Calculated properties

* O6 Pb1 Sr2 Zr1 (space group P4/mmm), at the lattice parameters of Ba2ZrPbO6: LDA elastic constant C33 261.3 GPa, elastic constant C44 59.55 GPa, polycrystalline Poisson's ratio ν (Hill average) 0.265, polycrystalline longitudinal sound velocity 5.950 km/s, S-wave velocity of the polycrystalline material 3.367 km/s, Debye temperature derived from elastic moduli 453.9 K
* Cs2FCl (space group R-3m): PBEsol elastic constant C33 29.07 GPa, elastic constant C44 12.37 GPa, polycrystalline Poisson's ratio ν (Hill average) 0.316, polycrystalline longitudinal sound velocity 2.693 km/s, S-wave velocity of the polycrystalline material 1.397 km/s, Debye temperature derived from elastic moduli 145.6 K
* Ag2 Cu2 Se1 Te1 (space group P4mm): PBEsol elastic constant C33 123.2 GPa, elastic constant C44 7.06 GPa, polycrystalline Poisson's ratio ν (Hill average) 0.428, polycrystalline longitudinal sound velocity 3.487 km/s, S-wave velocity of the polycrystalline material 1.236 km/s, Debye temperature derived from elastic moduli 159.3 K
* Al3 As3 Ga1 P1 (space group R3m): r2SCAN elastic constant C33 160.0 GPa, elastic constant C44 41.72 GPa, polycrystalline Poisson's ratio ν (Hill average) 0.251, theoretical Vickers hardness (H_v, empirical model) 7.119 GPa, polycrystalline longitudinal sound velocity 6.111 km/s, S-wave velocity of the polycrystalline material 3.524 km/s
* rutile NbO2: r2SCAN elastic constant C33 361.8 GPa, elastic constant C44 96.77 GPa, polycrystalline Poisson's ratio ν (Hill average) 0.323, polycrystalline longitudinal sound velocity 8.220 km/s, S-wave velocity of the polycrystalline material 4.200 km/s, Debye temperature derived from elastic moduli 615.8 K [experiment: NbO2 (low-temperature phase (distorted rutile), I41/a): Debye temperature = 596 K (from elastic constants); NbO2 (tetragonal, I41/a): Poisson's ratio = 0.318 (298 K, Hill average from single-crystal constants, ultrasonic pulse), longitudinal speed of sound = 7.832 km/s (296 K, Hill average from single-crystal constants, ultrasonic pulse), transverse speed of sound = 4.041 km/s (296 K, Hill average from single-crystal constants, ultrasonic pulse)]
* ilmenite-type MgSnO3 (space group R-3): r2SCAN elastic constant C33 247.1 GPa, elastic constant C44 76.54 GPa, polycrystalline Poisson's ratio ν (Hill average) 0.275, polycrystalline longitudinal sound velocity 6.970 km/s, S-wave velocity of the polycrystalline material 3.882 km/s, Debye temperature derived from elastic moduli 573.8 K
* Al2 As1 Bi1 (space group P3m1): r2SCAN elastic constant C33 125.2 GPa, elastic constant C44 25.51 GPa, polycrystalline Poisson's ratio ν (Hill average) 0.262, polycrystalline longitudinal sound velocity 4.413 km/s, S-wave velocity of the polycrystalline material 2.506 km/s, Debye temperature derived from elastic moduli 275.6 K
* Mg2SeS (space group P-4m2): r²SCAN+rVV10 elastic constant C33 69.19 GPa, elastic constant C44 28.53 GPa, polycrystalline Poisson's ratio ν (Hill average) 0.349, polycrystalline longitudinal sound velocity 5.468 km/s, S-wave velocity of the polycrystalline material 2.635 km/s, Debye temperature derived from elastic moduli 305.2 K
* KLaHf2O6 (space group P4/mmm): PBE elastic constant C33 339.2 GPa, elastic constant C44 73.78 GPa, polycrystalline Poisson's ratio ν (Hill average) 0.265, polycrystalline longitudinal sound velocity 6.170 km/s, S-wave velocity of the polycrystalline material 3.490 km/s, Debye temperature derived from elastic moduli 477.9 K
* Mo1 S4 Ti1 (space group P-6m2): GFN1-xTB (tight binding) (remark: doubtful: it relaxed to a cell whose proportions differ from the given one's by over 8%) elastic constant C33 81.55 GPa, elastic constant C44 3.42 GPa
* Ba1 Bi2 Mg2 (space group P-3m1): PBEsol elastic constant C33 59.52 GPa, elastic constant C44 25.66 GPa, polycrystalline Poisson's ratio ν (Hill average) 0.238, polycrystalline longitudinal sound velocity 3.295 km/s, S-wave velocity of the polycrystalline material 1.932 km/s, Debye temperature derived from elastic moduli 198.3 K
* Ir1 Sc1 Si3 (space group I4mm): PBEsol elastic constant C33 258.7 GPa, elastic constant C44 40.63 GPa, direction-averaged Drude plasma frequency 3.892 eV, basal-plane Drude plasma energy ħω_p 4.032 eV, bare c-axis plasma frequency ω_p,c 3.597 eV, ρ_0λ averaged over transport directions 19.34 10⁻¹⁶ Ω m²
* Al3 As1 P1 Sb1 (space group P3m1): PBE elastic constant C33 130.6 GPa, elastic constant C44 32.28 GPa, polycrystalline Poisson's ratio ν (Hill average) 0.256, theoretical Vickers hardness (H_v, empirical model) 5.575 GPa, polycrystalline longitudinal sound velocity 5.703 km/s, S-wave velocity of the polycrystalline material 3.267 km/s
* Al1 Ga2 P2 Sb1 (space group P3m1): r²SCAN+rVV10 elastic constant C33 159.2 GPa, elastic constant C44 38.27 GPa, polycrystalline Poisson's ratio ν (Hill average) 0.250, theoretical Vickers hardness (H_v, empirical model) 6.841 GPa, polycrystalline longitudinal sound velocity 5.655 km/s, S-wave velocity of the polycrystalline material 3.265 km/s
* Li1 P1 Pb1 (space group P42/mmc): PBE elastic constant C33 49.68 GPa, elastic constant C44 5.01 GPa
* O3 Sr1 Ti1 (space group R3m): PBE elastic constant C33 234.0 GPa, elastic constant C44 38.54 GPa, polycrystalline Poisson's ratio ν (Hill average) 0.307, polycrystalline longitudinal sound velocity 6.452 km/s, S-wave velocity of the polycrystalline material 3.403 km/s, Debye temperature derived from elastic moduli 490.3 K [experiment: O3 Sr1 Ti1 (Pm-3m): Poisson's ratio = 0.23, Debye temperature = 515 K (from heat capacity below 9 K, on a single crystal); O3 Sr1 Ti1 (perovskite, Pm-3m): longitudinal speed of sound = 8.03 km/s (isotropic aggregate value), transverse speed of sound = 4.77 km/s (isotropic aggregate value)]